CrGaV2O8 (C2/m) was studied in hybrid DFT (HSE06) (remark: doubtful), where its hole effective mass (harmonic mean over directions) equals 3.484 m_e. Within rigid-ion Morse (force field), K2NiF4-type C2S (#139) (biaxially strained by -1% in the (100) plane) is found to have a V/N of 10.9 Å^3/atom. As measured, unstrained Ca2SiO4 (P21/c) has a volume of 12.37 Å³/atom (diffraction). CdSb$_{2}$ (#98) was studied in DFT (PBEsol), where its V/N equals 30.6 Å^3/atom. tellurium(IV) oxide (#5) (biaxially strained by +1.5% in the (100) plane) was studied in LMBJ, where its theoretical lowest direct band-gap energy E$_{dir}$ equals 4.181 eV. As measured, unstrained TeO2 (alpha-TeO2 (paratellurite), P41212) has a smallest direct gap of 3.79 eV (powder, diffuse reflectance spectroscopy). Within DFT (PBEsol), Ta3V2CN4 (P3m1) (remark: without LO-TO splitting) is found to have a highest phonon wavenumber at q = 0 (without LO–TO splitting) of 706 1/cm. Within DFT (LDA), cubic perovskite calcium titanium oxide is found to have a minimum optical phonon frequency ω$_{min}$ at the Γ point (imaginary modes negative) of -144.1 1/cm. Within r2SCAN+D4, MgSiPAs (#9) is found to have a m$_{e}$* of 0.35 m_e. Within hybrid DFT (HSE06), InGaAl2P4 (Amm2) (+1% biaxial strain in the (001) plane) is found to have a theoretical lowest direct band-gap energy E$_{dir}$ of 2.191 eV. Within GFN1-xTB (tight binding), wurtzite boron monophosphide ([0001] axis strained uniaxially by -1.6%) is found to have a theoretical lowest direct band-gap energy E$_{dir}$ of 2.556 eV. Measurements on BP (F-43m) find a smallest direct gap of 4.25 eV (film, photo- and electroreflectance). Within PET-OMat-S (machine-learned potential), ordered Sn$_{0.125}$Si$_{0.875}$ (#8) (biaxially strained by +0.8% in the (001) plane) (remark: without LO-TO splitting) is found to have a highest phonon wavenumber at q = 0 (without LO–TO splitting) of 487 1/cm. argutite (germanium oxide) was studied in hybrid DFT (HSE06), where its theoretical energy band gap equals 3.74 eV. When it is measured, the band gap is 4.68 eV (rutile). B$_{2}$AsN (#115) (at 4 GPa) was studied in r2SCAN+D4, where its V/N equals 9.3 Å^3/atom. tetragonal strontium hafnium oxide (biaxially strained by +4.5% in the (100) plane) was studied in HISS, where its theoretical lowest direct band-gap energy E$_{dir}$ equals 5.952 eV. In experiments on SrHfO3 (Pnma), the band gap is 6.1 eV (film, spectroscopic ellipsometry). LaSr4 (R-3m) was studied in DFT (PBEsol) (remark: doubtful), where its phonon-induced electrical resistivity parallel to the basal plane at 300 K equals 69.28 μΩ·cm, its phonon-limited electrical resistivity ρ$_{c}$ at 300 K equals 130.1 μΩ·cm, its e-ph coupling constant equals 0.246 and its mean free path of electrons at 300 K equals 5.842 nm. Within MACE-MPA-0 (machine-learned potential), LiSc$_{2}$O$_{3}$H (#71) is found to have a minimum optical phonon frequency ω$_{min}$ at the Γ point (imaginary modes negative) of 118.4 1/cm. Within PET-OMat-S (machine-learned potential), Ag$_{2}$CdSiS$_{4}$ (#121) is found to have an E$_{form}$ of -0.46 eV/atom. Ag$_{2}$B$_{2}$STe$_{2}$Se (#5) was studied in DFT (PBEsol), where its E$_{form}$ equals 0.01 eV/atom. Sb2SnSe5 (P1) (-2.4% biaxial strain in the (001) plane) was studied in SevenNet-l3i5+D3(BJ) (machine-learned potential) (remark: without LO-TO splitting), where its highest phonon wavenumber at q = 0 (without LO–TO splitting) equals 236 1/cm. NbRhIr$_{2}$ (#123) (same cell size and shape as NbRhCo$_{2}$) was studied in DFT (PBEsol) (remark: without LO-TO splitting), where its highest phonon wavenumber at q = 0 (without LO–TO splitting) equals 292 1/cm. Within optB88-vdW, La$_{2}$Zn$_{2}$Al$_{4}$SiGe (#38) is found to have a V/N of 19.9 Å^3/atom. Within DFT (LDA), PtTe (R-3m) (-1.6% biaxial strain in the (0001) plane) is found to have a mean density of states in a window of roughly ±0.2 eV centred on E$_{F}$ of 0.462 states/eV per atom and a mean Fermi speed of 7.961 10⁵ m/s. Within PET-OMAD-S (machine-learned potential), InGa$_{3}$P$_{2}$As$_{2}$ (#115) (remark: without LO-TO splitting) is found to have a highest phonon wavenumber at q = 0 (without LO–TO splitting) of 340 1/cm. α-lithia (biaxially strained by +1.6% in the (110) plane) was studied in r2SCAN+D3(BJ)-ATM, where its static relative permittivity equals 7.1. In experiments on unstrained Li2O (Fm-3m), the static permittivity is 8.1 (single crystal, 298 K). CaLa2SiN (P4/mmm) was studied in revTPSS, where its mean density of states in a window of roughly ±0.2 eV centred on E$_{F}$ equals 0.442 states/eV per atom. Within DFT (PBEsol), ordered In$_{0.25}$Ga$_{0.75}$As (#156) is found to have an E$_{form}$ of -0.25 eV/atom. Within HISS, ordered AlP$_{0.5}$Sb$_{0.5}$ (#26) is found to have a theoretical lowest direct band-gap energy E$_{dir}$ of 1.739 eV. Within hybrid DFT (HSE06), ordered Zn$_{0.5}$Cd$_{0.5}$Se (#123) is found to have a minimum optical phonon frequency ω$_{min}$ at the Γ point (imaginary modes negative) of -82.04 1/cm. LaReSi$_{2}$ (#63) was studied in SevenNet-0 (machine-learned potential), where its isotropic shear modulus μ (Hill approximation) equals 27.94 GPa, its VRH-averaged elastic modulus E equals 77.00 GPa, its Voigt-Reuss-Hill Poisson ratio ν$_{VRH}$ equals 0.378, its polycrystalline longitudinal elastic wave velocity v$_{l}$ equals 4.205 km s⁻¹, its aggregate shear-wave velocity V$_{S}$ equals 1.864 km s⁻¹ and its Debye temperature from elastic constants equals 231.9 K. Within DFT (LDA), LuC$_{3}$O$_{6}$H$_{3}$ (#160) (remark: doubtful: it includes the strain energy of another functional's geometry) is found to have an E$_{form}$ of -1.63 eV/atom. Ti$_{3}$Mo$_{2}$Si$_{2}$C$_{7}$ (#160) (biaxially strained by -0.75% in the (0001) plane) was studied in HSE12, where its theoretical energy band gap equals 0.00 eV. La$_{8}$AgAuAl$_{2}$ (#139) (+4.5% shear, axes [100] and [001]) was studied in r2SCAN+SOC, where its mean density of states in a window of roughly ±0.4 eV centred on E$_{F}$ equals 0.977 states/eV per atom, its elastic strain energy equals 4.988 meV/atom and its stress in shear equals 1.164 GPa. hexagonal diamond elemental silicon (+3% shear, axes [1-100] and [0001]) was studied in hybrid DFT (HSE06), where its minimum optical phonon frequency ω$_{min}$ at the Γ point (imaginary modes negative) equals 107.9 1/cm.